Sc2MgGeO6 (space group P-6m2, hexagonal) was studied in RPA@r2SCAN, where its formation energy equals -3.0 eV/atom.
HfS2Br2 (space group C2/m) was studied in PET-OMAD-S+D3(BJ) (machine-learned potential), where its volume equals 24 Å³/atom.
C14H18Ag2Cl4P2 (space group C2/m, monoclinic) was studied in HISS, where its calculated band gap equals 1.0 eV.
Within r²SCAN, Ta2Ti2HfN5 (space group R-3m, rhombohedral) (remark: doubtful) is found to have a density of states within about 0.2 eV of the Fermi level of 0.361 states/eV per atom.
Within GAM, MoLaN3 (space group P21/m, monoclinic) (-2% biaxial strain in the (001) plane) is found to have an energy relative to the unstrained cell of 8.008 meV/atom and a mean in-plane stress, positive in tension of -3.400 GPa.
RuGe2 (space group P4/mmm, tetragonal) was studied in WC, where its density of states within about 0.2 eV of the Fermi level equals 0.249 states/eV per atom and its mean Fermi velocity equals 3.203 10⁵ m/s.
Co4Cu3 (space group I4/mmm) was studied in EAM (force field) (remark: without LO-TO splitting), where its highest zone-center phonon equals 297 cm-1.
Ni2MnMo (space group I4/mmm, tetragonal) was studied in OFR2 (remark: doubtful), where its density of states within about 0.2 eV of the Fermi level equals 0.757 states/eV per atom, its mean Fermi velocity equals 3.132 10⁵ m/s, its spin polarisation near the Fermi level equals -20.49 % and its largest spin moment on one atom equals 2.545 μB.
Within r²SCAN, Ru2ScZr2Mg (space group I4/mmm, tetragonal) is found to have a density of states within about 0.4 eV of the Fermi level of 0.552 states/eV per atom and an energy relative to the I4mm order of -10.12 meV/atom.
AsSbSeTe2 (space group R3m) was studied in PET-OMat-S+D3(BJ) (machine-learned potential) (remark: without LO-TO splitting), where its highest zone-center phonon equals 205 cm-1.
TaPt3 (space group Pm-3m) (-2% biaxial strain in the (110) plane) was studied in SevenNet-0 (machine-learned potential), where its volume equals 16 Å³/atom. In experiments on unstrained TaPt3 (Pmmn), the volume is 15.39 Å³/atom (diffraction).
Within GGA-PBEsol, Al3CuNi2Y3 (space group P-62m, hexagonal) is found to have a formation energy of -0.6 eV/atom.